Calculations on Co2NiAl (space group P4/mmm) with LDA yield a total magnetic moment per atom of 0.61 μB per atom. In the lab, As2Te3 (C2/m) shows a band gap of 1.0 eV (298 K). Calculations on α-As2Te3 (space group C2/m, no. 12) with HSE06+D3(BJ) yield a calculated smallest direct gap of 0.866 eV. With r²SCAN, we obtain for RuGe (space group P63/mmc, no. 194) (initial structure: NiAs type) a mean density of states in a window of roughly ±0.2 eV centred on EF of 0.498 states/eV per atom and a ΔE relative to P213 of 136.4 meV atom⁻¹. Calculations on Rb2InBiCl6 (space group R3) with MACE-MPA-0 (machine-learned potential) yield an E_f of -1.52 eV/atom. When Pt (Fm-3m) is measured, the bulk modulus is 276.4 GPa (300 K). With PBEsol, we obtain for fcc Pt a compression modulus of 289 GPa. As measured, WSe2 (P-6m2) has an optical gap of 1.66 eV (film, 1 layer, 300 K, micro-photoluminescence). Calculations on WSe2 (space group P-6m2, no. 187) (pressure: 8 GPa) with HSE06+D3 yield a calculated band gap Eg of 1.50 eV. With r²SCAN, we obtain for Cs2CaPb2Te4 (space group C2/m, no. 12) a volumetric mass density of 5.415 g cm⁻³, a mean distance to the closest neighbouring atom of 3.185 Å, a unit-cell edge length a of 19.51 Å, a unit-cell edge length b of 4.554 Å, a length of lattice vector c of 9.560 Å and a lattice parameter β (conventional cell) of 117.3 deg. Calculations on C4H8N3O4P (space group P1, no. 1) (pressure: 4.5 GPa) with LMBJ yield a calculated band gap Eg of 4.24 eV.